formula	space group	theory	remark	result	observed
CaMo<sub>2</sub>O<sub>4</sub>	Fd-3m	r2SCAN+U	-	site magnetic moment (max.) 1.77 μB; μ<sub>0M</sub> 0.00 T; energy gain of the FM state over the most stable alternative spin configuration -81 meV per magnetic atom	-
Cs2Au	R3m	r2SCAN+rVV10	the magnetic order is undecided	site magnetic moment (max.) 0.03 μB; μ<sub>0M</sub> 0.03 T; absolute value of the spin polarization at E<sub>F</sub> 9 %	-
FeTi<sub>2</sub>N<sub>3</sub>	P2<sub>1</sub>/m	r²SCAN	-	site magnetic moment (max.) 3.34 μB; μ<sub>0M</sub> 0.00 T; absolute value of the spin polarization at E<sub>F</sub> 0.00 %; energy gain of the FM state over the most stable alternative spin configuration -58 meV per magnetic atom	-
Gd<sub>2</sub>O<sub>5</sub>	C2/m	r2SCAN+rVV10	-	site magnetic moment (max.) 6.84 μB; μ<sub>0M</sub> 0.00 T; energy gain of the FM state over the most stable alternative spin configuration -6 meV per magnetic atom	-
TiGe<sub>6</sub>NbMoF<sub>24</sub>	P-1	r2SCAN+U+rVV10	the magnetic order is undecided	site magnetic moment (max.) 1.74 μB; μ<sub>0M</sub> 0.07 T; energy gain of the FM state over the most stable alternative spin configuration 0.0 meV per magnetic atom	-
Rb<sub>2</sub>Cu<sub>3</sub>O<sub>4</sub>	C2/m	r2SCAN+U	-	site magnetic moment (max.) 0.64 μB; μ<sub>0M</sub> 0.00 T; energy gain of the FM state over the most stable alternative spin configuration -98 meV per magnetic atom	-
BaIrO3	P63cm	r²SCAN	-	site magnetic moment (max.) 0.20 μB; μ<sub>0M</sub> 0.02 T; absolute value of the spin polarization at E<sub>F</sub> 18 %	BaIrO3 (C2/m): net moment = 0.006 μB/atom (a weak ferromagnet's, saturated only at 20 T, at 5 K)
Sr<sub>12</sub>Fe<sub>14</sub>O<sub>33</sub>	I-4	r2SCAN+U	-	site magnetic moment (max.) 3.69 μB; μ<sub>0M</sub> 0.11 T; energy gain of the FM state over the most stable alternative spin configuration -241 meV per magnetic atom	-
Nd<sub>2</sub>Cu(SO<sub>4</sub>)<sub>2</sub>(TeO<sub>3</sub>)<sub>2</sub>	P-1	r2SCAN+U	4f moments left out	site magnetic moment (max.) 0.72 μB; μ<sub>0M</sub> 0.00 T; energy gain of the FM state over the most stable alternative spin configuration -2 meV per magnetic atom	-
FeAlB	Cmcm	r²SCAN	-	site magnetic moment (max.) 1.54 μB; μ<sub>0M</sub> 0.57 T; absolute value of the spin polarization at E<sub>F</sub> 20 %; energy gain of the FM state over the most stable alternative spin configuration 33.4 meV per magnetic atom	-
GdGa18B5N24	P1	r²SCAN	the magnetic order is undecided	site magnetic moment (max.) 6.80 μB; μ<sub>0M</sub> 0.16 T; energy gain of the FM state over the most stable alternative spin configuration 0.0 meV per magnetic atom	-
WCoSi	Pnma	r²SCAN	the magnetic order is undecided	site magnetic moment (max.) 0.36 μB; μ<sub>0M</sub> 0.00 T; absolute value of the spin polarization at E<sub>F</sub> 0.00 %; energy gain of the FM state over the most stable alternative spin configuration -2 meV per magnetic atom	-